Computed values

KNaMn₂Fe₂As₄ (space group Cmm2, #35)
functional: SevenNet-0 (machine-learned potential)
incompressibility: 43 GPa

chalcopyrite MgSnP₂, neutral Sn vacancy (V_Sn), relative to the pure elements, supercell of 32 atoms
functional: GGA-PBE
E_f: 5.09 eV

ScVSn₂(100) slab (space group Pmn2₁, #31), thickness t = 4.2 Å
functional: r2SCAN meta-GGA
remark: doubtful: it includes the strain energy of another functional's geometry
surface energy: 0.81 J/m2

spinel Co₃O₄
functional: GGA-PBE
largest local spin magnetic moment μ_spin: 2.236 μB
experiment: ordered moment = 3.02 μB (normal spinel, for Co)

IrNi₃Ge₂Si₂ (space group Pm, #6)
functional: GGA-PBE
average volume per atom: 13.6 Å^3/atom

MgHf₂O₅ (space group Cmcm, #63)
functional: GGA-PBE
formation energy: -3.32 eV/atom

TlTaS₃(010) slab (space group Pnma, #62), thickness t = 5.2 Å
functional: GGA-PBEsol
E_vac − E_CBM: 5.05 eV

MgP₂O₆ (space group C2/m, #12)
functional: DFT-LDA
average distance between P and its 4 nearest neighbours: 1.617 Å